When triclinic NiPdF10 (space group P-1) is calculated with HSE06+D3(BJ), the net moment is 0.2 μB per atom.
We ran r2SCAN on a (10-10)-oriented surface of rhombohedral BaGdO3 (space group R-3c) (5.3 Å slab) and found that its net moment is 1.2 μB per atom.
When a (10-10)-oriented film of Ag2CrO2 (thickness ≈ 10 Å, Na substituted for the outermost Ag) is calculated with r2SCAN, the net moment is 0.6 μB per atom.
When a two-dimensional structure of rhombohedral vanadium diselenide (space group R3m) (thickness of 2 layers) is calculated with HISS, the net moment is 0.3 μB per atom.
When cubic perovskite strontium ferrate(IV) is calculated with r2SCAN, the net moment is 0.8 μB per atom. When it is measured, the saturation moment per atom is 0.7 μB (in a saturating field, 4 K, pulsed-field magnetization along [111]).
We ran HSE12 on a (010)-oriented surface of orthorhombic ZrMnP (space group Pnma) (7.2 Å slab) and found that its net moment is 1.1 μB per atom.
When a (010)-oriented surface of double perovskite Sc2MnNiO6 (5.3 Å slab) is calculated with r2SCAN (remark: not the ground state), the net moment is 0.5 μB per atom.
We ran HSE06 on a (100)-oriented surface of tetragonal MnFeAl2 (space group I-4m2) (3.6 Å slab) and found that its net moment is 1.5 μB per atom.
We ran HLE17 on tetragonal V2Ru4GaSi (space group P4_2/mmc) and found that its net moment is 0.2 μB per atom.
When a (100)-oriented surface of tetragonal K2CuO2 (space group I4/mmm) (7.7 Å slab) is calculated with PBEsol, the net moment is 0.2 μB per atom.
We ran PBEsol on a (101)-oriented surface of tetragonal MgMn2Rh3 (space group P4/mmm) (11.4 Å slab) and found that its net moment is 1.3 μB per atom.
We ran HSE06 on the (010) surface of MnFeGe (space group Pmmn) (3.8 Å film) and found that its net moment is 2.3 μB per atom.